We ran HSE06 on a Ge<sub>As</sub> center (next to 4 Ga) in InGa<sub>2</sub>AsSb<sub>2</sub> (Pm) (1 out of 4) and found that its calculated maximum gap around the Fermi energy is 0.349 eV and its calculated energy gap between occupied and unoccupied states is 0.000 eV.
We ran HSE06 on a Sn<sub>i</sub>[0] center in Sn<sub>2</sub>Si<sub>4</sub>C<sub>5</sub>Ge (P2) (48 atoms/cell) and found that its calculated maximum gap around the Fermi energy is 0.229 eV and its calculated energy gap between occupied and unoccupied states is 0.229 eV.
When a K<sub>Na</sub> center in NaLi<sub>2</sub>LaBi<sub>2</sub> (C2/m) (1 out of 4) is calculated with r2SCAN+D3(BJ)-ATM, the calculated maximum gap around the Fermi energy is 0.526 eV and the calculated energy gap between occupied and unoccupied states is 0.526 eV.
When an As<sub>Ta</sub> center (site 2 of 2) in triclinic bismuth orthotantalate (doped with 25% arsenic) is calculated with HSE12s, the calculated maximum gap around the Fermi energy is 4.595 eV and the calculated energy gap between occupied and unoccupied states is 4.595 eV. Experimentally, undoped BiTaO4 (P-1) has a band gap of 3.06 eV (powder, UV-vis diffuse reflectance).
We ran DD-r2SCANH on an As<sub>Al</sub>[0] center (next to 2 As and 2 Sb) in InAl<sub>3</sub>As<sub>2</sub>Sb<sub>2</sub> (P-4m2) (32 atoms/cell) and found that its calculated maximum gap around the Fermi energy is 0.443 eV and its calculated energy gap between occupied and unoccupied states is 0.443 eV.
We ran LDA on HfPtS<sub>4</sub> (P-3m1) and found that its calculated maximum gap around the Fermi energy is 0.552 eV and its calculated energy gap between occupied and unoccupied states is 0.552 eV.
We ran r2SCAN+rVV10 on a V<sub>Mn</sub>[0] center in MnHfF<sub>6</sub> (Fm-3m) (32 atoms/cell) and found that its calculated maximum gap around the Fermi energy is 2.798 eV and its calculated energy gap between occupied and unoccupied states is 0.000 eV.
We ran HSE06 on a Zn<sub>Sn</sub>[0] center in Zn<sub>2</sub>SnSe<sub>4</sub> (P-42m) (28 atoms/cell) and found that its calculated maximum gap around the Fermi energy is 1.448 eV and its calculated energy gap between occupied and unoccupied states is 0.000 eV.